DFT results

Calculations on PbSWO₆ (space group P3) with rMS-RPBEl yield a mean atomic volume of 15.9 Å3/atom. Calculations on Sc₂InAlN₄ (space group C2/m) (uniaxial strain ε = -2.4% along [100]) with rSCAN yield a calculated band gap Eg of 1.90 eV. With PBEsol, we obtain for AlB₂N₃ (space group P3m1) (pressure: 3 GPa) a mean atomic volume of 7.3 Å3/atom. Calculations on Sn2SiGe5 (space group Cm) (+3% biaxial strain in the (001) plane, other dimensions held) with r2SCAN yield an average nearest-neighbor distance ⟨dNN⟩ of 2.529 Å, a minimum first-shell coordination distance d_min of Sn of 2.662 Å and a d_max from Sn to its first coordination shell of 2.697 Å. With EAM (force field), we obtain for TaCu₂ (space group Fmmm) (remark: doubtful: it relaxed to a cell whose proportions differ from the given one's by over 8%) a ΘD (elastic) of 258.6 K. With HSE06, we obtain for Cd3HgTe4 (space group P3m1) a calculated minimum vertical band gap of 0.958 eV. As measured, Cd0.75Hg0.25Te (alloy, F-43m) has an optical gap of 1.15 eV (film, electrodeposited as x = 0.72, annealed at 300 C with Hg loss, optical absorption). With HLE16, we obtain for CsI₂ (space group C2/m) an ε∞ (isotropic average) of 3.751 and a n_avg (long-wavelength limit, mean over directions) of 1.937. With revPBE0, we obtain for In7As2Sb5 (space group R3m) a mean atomic volume of 33.6 Å3/atom. Calculations on CdSbP (space group P3m1) with r2SCAN+rVV10 yield a near-Fermi-level density of states (DOS, window half-width ≈ 0.2 eV) of 0.331 states/eV per atom, a VRH shear modulus G of 28.07 GPa, a Hill-averaged Young's modulus of 72.87 GPa, a stiffness matrix element C11 of 105.6 GPa, a stiffness matrix element C12 of 30.32 GPa and a stiffness matrix element C13 of 43.90 GPa. With HSE06, we obtain for InGaO₃ (space group R3c) ((0001) plane strained biaxially by +1.5%, remaining dimensions unchanged) a calculated band gap Eg of 3.15 eV. In experiments on unstrained InGaO3 (β-Ga2O3 type, C2/m), the band gap is 3.3 eV (approximate). Calculations on ScCuO2 (space group P-421m) with HSE06 yield a calculated minimum vertical band gap of 2.385 eV. When ScCuO2 (3-layer polytype, R-3m) is measured, the optical gap is 3.88 eV (powder, UV-vis absorption spectra). With PET-OMat-S (machine-learned potential), we obtain for W₂IrNi (space group Pmm2) (uniaxial strain ε = +1.5% along [100]) (remark: without LO-TO splitting) a highest phonon wavenumber at q = 0 (without LO–TO splitting) of 210 1/cm. With PET-OMat-S (machine-learned potential), we obtain for CaYIr₄ (space group F-43m) a heat of formation of -0.65 eV/atom. Calculations on CoIr₂ (space group P-3m1) with LDA yield a near-Fermi-level density of states (DOS, window half-width ≈ 0.4 eV) of 1.232 states/eV per atom, a spin polarisation in the vicinity of the Fermi level of -11.02 % and a largest atomic spin magnetic moment of 1.358 Bohr magnetons. Calculations on CaO₂ (space group Pna2₁) with HSE06+BSE yield a binding energy of the first direct exciton of 2.505 eV, an E_opt (first bright exciton) of 5.211 eV and an index of refraction at 589 nm (excitons included) of 1.852. In experiments on CaO2 (tetragonal, I4/mmm), the refractive index is 1.895 (at 589 nm). With r2SCAN+D3(BJ), we obtain for ZrSeS (space group Cm) a heat of formation of -1.72 eV/atom. Calculations on RbAg₂RhF₆ (space group R-3) ((11-20) plane strained biaxially by +1.6%) with PBEsol yield an E_strained − E_unstrained of 1.055 meV atom⁻¹ and an avg. in-plane stress (+ = tension) of 0.640 GPa. With PBEsol, we obtain for RbFeF₆ (space group R-3m) (remark: without LO-TO splitting) a highest phonon wavenumber at q = 0 (without LO–TO splitting) of 666 1/cm. Calculations on Lu₃AuO₆ (space group P-1) with N12 yield a mean atomic volume of 12.8 Å3/atom. With PBEsol, we obtain for NaLaHfSnO₆ (space group R3) (remark: doubtful) a hole effective mass mh* harmonically averaged over directions of 1.554 m0. With HSE12, we obtain for Nb₃CoAl₃Ga₂ (space group P-62m) (remark: doubtful: the cell isn't fully relaxed) a mean atomic volume of 15.4 Å3/atom. Calculations on Rh₂FeAl (space group P4/mmm) with PBEsol+SOC yield a near-Fermi-level density of states (DOS, window half-width ≈ 0.2 eV) of 0.732 states/eV per atom, a largest atomic spin magnetic moment of 3.084 Bohr magnetons and a maximum absolute local orbital moment of 0.087 Bohr magnetons. Calculations on WMoN (space group Imma) with GAM yield a heat of formation of 0.28 eV/atom. With PBEsol, we obtain for MgZrPbO5 (space group P-1) a me* of 0.41 m0.